DFT results

stannite Cu2MnSnSe4 (I-42m), -1% biaxial strain in the (001) plane; N12; magnetization M 0.58 μ_B/atom
orthorhombic MoTi2TaP4 (#25); r2SCAN+D3(BJ)-ATM; magnetization M 0.11 μ_B/atom
cubic Al4Mn (#229), in the MnGa4 lattice; TPSS; magnetization M 0.00 μ_B/atom
orthorhombic PtNO2F6 (#65), P = 2 GPa; rVV10; magnetization M 0.10 μ_B/atom
tetragonal perovskite SRO (#140), biaxial ε_∥ = -0.5%, (110) plane; PBEsol; magnetization M 0.32 μ_B/atom [measured: SrRuO3 (Pnma): net moment 0.324 μB/atom (roughly, extrapolated to 0 K, by SQUID magnetometry, on a single crystal)]
cubic MnNi4Ge3 (#229); r2SCAN+SOC (remark: not the ground state); magnetization M 0.56 μ_B/atom
cubic Ga4Mn (#229), P = 2 GPa; WC; magnetization M 0.00 μ_B/atom
rhombohedral NiGeF6 (#148); LDA; magnetization M 0.25 μ_B/atom
C38-type manganese aluminum germanide, (110) plane strained biaxially by +2%, remaining dimensions unchanged; rev-vdW-DF2; magnetization M 0.66 μ_B/atom [measured: unstrained MnAlGe (Cu2Sb type, P4/nmm): saturation moment per atom 0.567 μB (spontaneous moment)]
orthorhombic MoAg2BaS4 (#23); PBEsol (remark: not the ground state); magnetization M 0.23 μ_B/atom
cubic PdFe4Nb (#216); HSE06; magnetization M 1.60 μ_B/atom
orthorhombic Pt5V (#65); BEEF-vdW; magnetization M 0.14 μ_B/atom